Computed values

Task: estimate the HSE result for NbTaLi₂O₆ (R3).
Answer: computed band-gap energy 5.11 eV

Q: What does HSE give for Mn₃(PO₄)₂ (manganese(II) phosphate) (P2₁/c)?
A: The computed band-gap energy is 4.63 eV.

Task: estimate the G0W0 with spin-orbit coupling result for ZnMg₄Se₅ (R3m).
Answer: computed band-gap energy 3.47 eV

Q: What does r²SCAN give for Nb2Co3Ge (P63/mmc)?
A: The computed band-gap energy is 0.00 eV.

Q: What does GGA-PBEsol give for LaScGe (I4/mmm)?
A: The computed band-gap energy is 0.00 eV.

Q: What does HSE give for Sr2GaSbO6 (I4/m)?
A: The computed band-gap energy is 3.32 eV.
In experiments on it, the band gap is 3.52 eV (powder, 295 K, diffuse reflectance).

Task: estimate the r²SCAN result for Ra2NiScPO3 (P4/nmm).
Answer: computed band-gap energy 0.00 eV

Q: What does r²SCAN give for Cs₁₆ClF₁₅ (Fm3̄m)?
A: The computed band-gap energy is 6.62 eV.

Q: What does HSE give for CoAl15Sb12As4 (R3m)?
A: The computed band-gap energy is 0.00 eV.

Task: estimate the r²SCAN result for Ta2MoN2 (P4/nmm).
Answer: computed band-gap energy 0.00 eV

Task: estimate the PBE0 result for Ba16MnHf7O32 (P4/mmm).
Answer: computed band-gap energy 3.63 eV

Task: estimate the HSE result for PdSe (palladium(II) selenide) (P4₂/mbc).
Answer: computed band-gap energy 0.92 eV
As measured, PdSe (B34, P42/m) has a band gap of 0.2 eV (polycrystal, thermal gap, n-type).

Task: estimate the DD-r2SCANH with spin-orbit coupling result for CsLu2Cu3Se5 (Cmcm).
Answer: computed band-gap energy 2.24 eV

Task: estimate the HSEsol result for HgSrS₂ (C2/m).
Answer: computed band-gap energy 3.08 eV

Q: What does HSE give for OsCd₈Hg₃Se₁₂ (P1)?
A: The computed band-gap energy is 0.09 eV.

Q: What does HSE give for Ag₂S₃ (Fdd2)?
A: The computed band-gap energy is 2.23 eV.

Q: What does HSE give for Ru₅InSr₁₈Na₆O₃₆ (P3̄)?
A: The computed band-gap energy is 0.00 eV.

Q: What does r²SCAN give for Ba3InRu2O9 (P63/mmc)?
A: The computed band-gap energy is 0.64 eV.

Task: estimate the DD-r2SCANH with spin-orbit coupling result for Sn₂Ba₃O₇ (I4/mmm).
Answer: computed band-gap energy 4.74 eV

Q: What does HSE06+D3 give for BaSb2F12 (P-1)?
A: The computed band-gap energy is 7.56 eV.

Task: estimate the r²SCAN result for TiCu₃S₄ (P4̄3m).
Answer: computed band-gap energy 0.00 eV

Task: estimate the HSE result for Mn₃Cs₂S₄ (Ibam).
Answer: computed band-gap energy 3.41 eV

Q: What does HSE give for TiK₂TeO₆ (R3)?
A: The computed band-gap energy is 4.19 eV.

Task: estimate the r²SCAN result for orthorhombic zirconium(IV) nitride (nonmagnetic calculation).
Answer: computed band-gap energy 0.19 eV
Measurements on Zr3N4 (Pnma) find a band gap of 1.8 eV (optical absorption).